First-principles data

LAK run on InAl4BP6 in Cm, monoclinic finished: calculated band gap Eg = 1.3 eV
HSE06 run on ZrPd2Al5, (100) surface slab, about 10 Å thick, orientation given in the ordered crystal's axes, with indium in place of the outermost aluminum finished: calculated band gap Eg = 0.0 eV
HSE06 run on Mn2Fe5Al in I4/mmm, (100) surface, 7.7 Å film finished: calculated band gap Eg = 0.0 eV
HSE06 run on SrCa2Al in P4/mmm, tetragonal, (110)-oriented surface, film thickness 8.0 Å finished: calculated band gap Eg = 0.0 eV
TASK run on Mg2TaN3 in Cmc21, orthorhombic, (100)-oriented surface, film thickness 5.1 Å finished: calculated band gap Eg = 3.7 eV
HSE06 run on ZrTaRu in I4mm finished: calculated band gap Eg = 0.0 eV
LDA run on L12 Pt3Al finished: calculated band gap Eg = 0.0 eV
PBEsol run on AuCu3Al2 in I41/amd, tetragonal, (001)-oriented surface, film thickness 11.5 Å finished: calculated band gap Eg = 0.0 eV
PBEsol+DMFT run on PdSn2 in Fm-3m finished: calculated band gap Eg = 0.0 eV [observed: PdSn2 (I41/acd): band gap 0 eV (a metal, no gap)]
HSE06 run on Cu3InSe4 in I-42m, tetragonal, (100)-oriented surface, film thickness 5.6 Å finished: calculated band gap Eg = 1.3 eV
PBEsol run on Fe3Co in P4/nmm, (100) surface, 7.0 Å film finished: calculated band gap Eg = 0.0 eV
r2SCAN run on Ni5Si in Cmmm, orthorhombic finished: calculated band gap Eg = 0.0 eV
r2SCAN run on SrLaCo2O5 in P4/mmm finished: calculated band gap Eg = 0.0 eV
r2SCAN run on Cs2PdS2 in Cmc21, orthorhombic, (100)-oriented surface, film thickness 3.7 Å finished: calculated band gap Eg = 0.7 eV
r2SCANh run on MgZnHf2N4 in C2, monoclinic finished: calculated band gap Eg = 3.5 eV
HSEsol run on Sr2Au2Al in Fdd2, orthorhombic, (100)-oriented surface, film thickness 8.1 Å finished: calculated band gap Eg = 0.0 eV
HSEsol run on SrYAu2Zn2 in P-3m1, trigonal, (11-20)-oriented surface, film thickness 6.8 Å finished: calculated band gap Eg = 0.0 eV
LDA run on Fe6CoNi in P4/mmm, tetragonal finished: calculated band gap Eg = 0.0 eV
TPSSh run on MnAlGe in I4mm finished: calculated band gap Eg = 1.3 eV [observed: MnAlGe (P4/nmm): band gap 0 eV (metallic, no gap)]
r2SCAN+rVV10 run on Cu3Ge (tricopper germanide) in P63/mmc, hexagonal, (10-10)-oriented surface, film thickness 13.6 Å finished: calculated band gap Eg = 0.0 eV
HISS run on ScSeS in P-1, triclinic, (110)-oriented surface, film thickness 11.5 Å finished: calculated band gap Eg = 2.6 eV
HSE06 run on Ag4Cu in Cmcm, orthorhombic, (001)-oriented surface, film thickness 8.0 Å finished: calculated band gap Eg = 0.0 eV
HISS run on Hf2NbGa in P4/mmm, tetragonal finished: calculated band gap Eg = 0.0 eV
r2SCAN run on linzhiite (iron disilicide), (110)-oriented surface, film thickness 11.4 Å finished: calculated band gap Eg = 0.0 eV [observed: bulk FeSi2 (beta (orthorhombic), Cmce): band gap 0.81 eV (single crystal, 4 K, optical transmission)]